Simulation summary

| formula | symmetry | experiment | theory | heat of formation [eV atom⁻¹] |
|---|---|---|---|---|
| Zr4FeNi | I422, #97 | - | DFT-PBE | -0.23 |
| Cs2VF6 | Cmcm, #63 | - | r2SCAN+U | -3.18 |
| sodium orthophosphate | I-42m, #121 | Na3PO4 (P-421c): formation enthalpy -460 kcal/mol (298 K) | DFT-HSE06 | -2.24 |
| RbMn2S2 | I4/mmm, #139 | - | DFT-PBE | -0.76 |
| Tl2PtS2 | Pbam | - | DFT-r2SCAN | -0.46 |
| InTeF7 | P-1, #2 | - | r2SCAN+rVV10 | -2.49 |
| Cs2Cu2ZrS4 | P4_2/mcm, #132 | - | DFT-r2SCAN | -1.26 |
| Sr2CrRuO6 | R-3, #148 | - | DFT-r2SCAN | -2.37 |
| Hf6Ga2CN | Fm-3m | - | DFT-r2SCAN | -0.68 |
| ordered Hf0.5Ti0.5O2 | Pnc2, #30 | HfTiO4 (orthorhombic alpha-PbO2 type, disordered, Pbcn): formation enthalpy -2034 kJ/mol (powder, 298 K, oxide-melt solution calorimetry with tabulated oxide enthalpies) | DFT-r2SCAN | -3.54 |
| LuHfO2N | P3m1 | - | DFT-HSE06 | -2.83 |
| LaPt3Be2 | P6/mmm, #191 | - | DFT-PBE | -0.95 |
| HfCoSi | Pnma | - | DFT-r2SCAN | -0.80 |
| HfHg2 | I4/mmm | - | DFT-r2SCAN | -0.02 |
| NaLaNi2O6 | P3m1, #156 | - | DFT-r2SCAN | -1.78 |
| LiMn2O2(PO4) | P-1, #2 | - | r2SCAN+U | -2.25 |